First-principles data

Compound; Symmetry; Case; Method; Remark; Result; measured
Co₄Sc₅Sb; P4/mmm; -; HSE06; doubtful: it relaxed to a cell whose proportions differ from the given one's by over 8%; calculated E_gap 0.00 eV; -
titanium(IV) selenide; R-3m; +2.4% biaxial strain in the (0001) plane; LDA; doubtful: the average over energy may be far from the value at the Fermi level itself, and can even change the other way; electronic DOS in a window of about ±0.2 eV centered on the Fermi energy 0.317 states/eV per atom; -
Pb₄MgSSe₄; I4/m; -0.5% biaxial strain in the (001) plane; HSE06; -; "lattice parameter a 9.406 Å; cell parameter along the c axis 6.098 Å; density ρ 7.394 g/cm³; mean nearest-neighbour (NN) spacing 2.807 Å; d_min(S–first shell) 2.888 Å; longest S bond length in the first coordination shell 3.049 Å"; -
Ga₃Co₄V; I4/mmm; -; PBEsol; -; "electronic DOS in a window of about ±0.4 eV centered on the Fermi energy 0.644 states/eV per atom; degree of spin polarisation around EF 30.63 %; largest single-site spin moment (m_max) 0.594 μB"; -
Zn₄NbSc; F-43m; -; PET-OMat-S (machine-learned potential); without LO-TO splitting; ω_max(Γ) 284 1/cm; -
Co₇RuTa₄; P2/m; -; SevenNet-0 (machine-learned potential); without LO-TO splitting; ω_max(Γ) 279 1/cm; -
AuPt₄Mn₅; P4/mmm; spins alternating (100) planes; r²SCAN; -; V/N 15.1 Å3/atom; -
SnSi₅; P2/c; -; PBEsol; doubtful: the gap is so narrow that the bands may be crossed or inverted; calculated lowest direct band-gap energy E_dir 0.142 eV; -
V₂OH₂F₂; C2/c; +3.6% shear strain between [010] and [001]; HSE06; -; calculated E_gap 2.78 eV; -
rutile TiO2; P42/mnm; -; MS1; -; relative energy vs. the Pbcn polymorph -6.47 meV atom⁻¹; -
CoBa₂B₂O₆; R-3m; +2.4% biaxial strain in the (0001) plane; LDA; -; "degree of spin polarisation around EF -99.94 %; largest single-site spin moment (m_max) 2.517 μB"; -
SnCd₂La₅; I4/mcm; -2.4% biaxial strain in the (001) plane; PBEsol; -; calculated E_gap 0.00 eV; -
CaYAg2Ga4; Amm2; -1.5% uniaxial strain along [100]; PET-MAD-S 1.6 (machine-learned potential); -; V/N 19.4 Å3/atom; -
NbMoC₂; P-6m2; at 5 GPa; HSE06; -; calculated E_gap 0.00 eV; -
CdCu₂GeSe₂Te₂; C2; -2.4% biaxial strain in the (010) plane; HSE06; -; V/N 25.5 Å3/atom; -
GaZnFe₄; C2/m; spins parallel; r²SCAN; -; "electronic DOS in a window of about ±0.4 eV centered on the Fermi energy 0.354 states/eV per atom; degree of spin polarisation around EF -4.27 %; largest single-site spin moment (m_max) 2.475 μB"; -
SnCu₂RhSc₄; R-3m; -; r²SCAN; -; V/N 18.4 Å3/atom; -
LiRbSe; P4/nmm; -1.2% uniaxial strain along [100]; PBEsol; -; V/N 25.6 Å3/atom; -
Zn₄Hg₂SeTe₅; P3m1; -; HSE12s; -; V/N 30.0 Å3/atom; -
PbSb; R3m; -; HSE12; -; calculated E_gap 0.00 eV; PbSb (phase not stated): band gap = 0 eV (a metal, no gap)
TlAlF6; R-3; -; vdW-DF-cx; -; "C13 37.40 GPa; C33 87.04 GPa; C44 46.71 GPa; VRH Poisson's ratio 0.246; aggregate compressional wave velocity VP 3.883 km/s; transverse elastic wave velocity in the polycrystal 2.253 km/s"; -
CsBrF₂; P6₃/mmc; on the lattice of CsIF2; HSE06; -; "mean nearest-neighbour (NN) spacing 2.255 Å; average distance from the Br site to its 2 nearest neighbors 1.968 Å"; -
In6PN2Sb3; Cm; -; vdW-DF-cx; -; V/N 26.9 Å3/atom; -
ordered CsZn₀.₅Cd₀.₅As; P-4m2; -; M11-L; -; conduction-band effective mass 0.22 m₀; -
Zn₃SrBa₃Br₁₄; P31m; -; r²SCAN; -; V/N 30.5 Å3/atom; -
Co3Ag4Cu; P2/m; -; PBEsol; -; V/N 13.8 Å3/atom; -
C2H2N6O4; P21/c; -; DD-PBE0; -; calculated E_gap 6.91 eV; -
CrNb₃C₂N₂; P3m1; spins ferromagnetic; HSE06; -; largest single-site spin moment (m_max) 2.701 μB; -
Ag₄Au; I4/m; -; LDA; -; V/N 16.1 Å3/atom; -
rhombohedral perovskite potassium metaniobate; -; -1% biaxial strain in the (10-10) plane; PBEsol; -; "lowest optical phonon frequency at Γ (imaginary shown as negative) 144.5 1/cm; average high-frequency dielectric constant 5.612; n_avg (long-wavelength limit, mean over directions) 2.369"; unstrained KNbO3 (Amm2): electronic permittivity = 4.5 (single crystal, at 1060 nm, square of refractive index at 1.06 um), refractive index = 2.33 (at 633 nm)
In₇Pt₃; Im-3m; -; PBEsol; -; V/N 21.0 Å3/atom; volume = 20.95 Å³/atom (293 K, diffraction)
Hg3Zn2Se5; Cm; -; EV93; -; calculated lowest direct band-gap energy E_dir 0.281 eV; -